Computed values

- B2 AuZn in Pm-3m: rVV10 volume 17 A^3/atom [expt.: volume 15.48 Å³/atom (diffraction)]
- HgSnSeTe in Ima2, orthorhombic, at 6 gigapascals: PBE unit cell dimension a 7.032 angstrom, lattice constant b 7.336 angstrom, length of lattice vector c 7.731 angstrom, ρ_calc 8.758 g cm⁻³, mean nearest-neighbour distance 2.827 angstrom, smallest first-neighbour distance of selenium 2.716 angstrom